First-principles data

At the MACE-MPA-0 (machine-learned potential) level, AgBi3O6 (space group #10) shows a bulk modulus of 80 GPa.

According to r²SCAN, AgHg2InS4 (space group #121) (ε_[001] = +3%, uniaxial) (remark: without LO-TO splitting) has a highest-frequency Γ mode without LO–TO splitting of 305 cm^-1.

At the r²SCAN level, KAgC2 (space group #123) (-2.25% biaxial strain in (110), no Poisson relaxation) shows a lowest ω_opt(Γ) (< 0 if imaginary) of 64.81 cm^-1.

According to SevenNet-l3i5 (machine-learned potential), LuSc3N2O3 (space group Cm) has a volume per atom of 13.1 Å³ per atom.

At the r²SCAN level, strontium disilicide (space group #212) shows a Voigt–Reuss–Hill shear modulus of 35.32 GPa, an E_Hill of 89.42 GPa, an elastic stiffness constant C11 of 91.12 GPa, an elastic stiffness constant C12 of 49.96 GPa, an elastic stiffness constant C44 of 50.70 GPa and an isotropic Poisson ratio (VRH) of 0.266.

According to r²SCAN, CsCl-type ruthenium aluminide (+1% equibiaxial strain in (110)) has a mean density of states in a window of roughly ±0.2 eV centred on EF of 0.774 states/eV per atom, an avg. Fermi velocity vF of 5.712 10⁵ m/s, a direction-averaged Drude plasma frequency of 7.913 eV, a product of resistivity and electron mean free path, averaged over directions of 5.630 10⁻¹⁶ Ω m², a strain energy Es of 3.488 meV per atom and an average in-plane stress (σxx + σyy)/2 (tensile > 0) of 4.094 GPa.

According to r²SCAN, ordered Ge0.5Sn0.5O2 (space group #13) (remark: without LO-TO splitting) has a highest-frequency Γ mode without LO–TO splitting of 790 cm^-1.

At the HSEsol level, AgSn2 (space group #225) shows a theoretical band gap of 0.00 eV.

At the r2SCAN50 level, Rb2NiO2 (space group #139) shows a net magnetization of 0.40 μB per atom.

At the r²SCAN level, hexagonal tungsten disilicide (space group #180) (+1.6% [11-20] uniaxial strain, lateral dimensions fixed) (remark: without LO-TO splitting) shows a highest-frequency Γ mode without LO–TO splitting of 417 cm^-1. In experiments on WSi2 (I4/mmm), the highest zone-centre phonon is 450 cm⁻¹ (film, Raman scattering).

According to HSE06, TiNbMoZn (space group #99) has a volume per atom of 16.0 Å³ per atom.

According to r²SCAN, ScIn3O6 (space group #31) has a volume per atom of 11.5 Å³ per atom.

According to r2SCAN+D3(BJ), Pt3SeS5 (space group #156) has a volume per atom of 19.0 Å³ per atom.

According to r2SCAN0, ordered ZnS0.25Te0.75 (space group #156) has a theoretical band gap of 2.33 eV.

According to PBEsol, silicon disulfide (space group #58) has a volume per atom of 16.6 Å³ per atom. As measured, SiS2 (I-42d) has a volume of 21.34 Å³/atom (diffraction).

According to r²SCAN, Mg2CdZnTe4 (space group #115) (+2% equibiaxial strain in (110)) has a cell length a of 4.508 Å, a c lattice constant of 13.10 Å, a ρ_calc of 4.600 g/cm³, an average distance from each atom to its closest neighbor of 2.768 Å, a distance from magnesium to the closest atom in its first coordination shell of 2.800 Å and a longest Mg–neighbour distance in the first coordination sphere of 2.808 Å.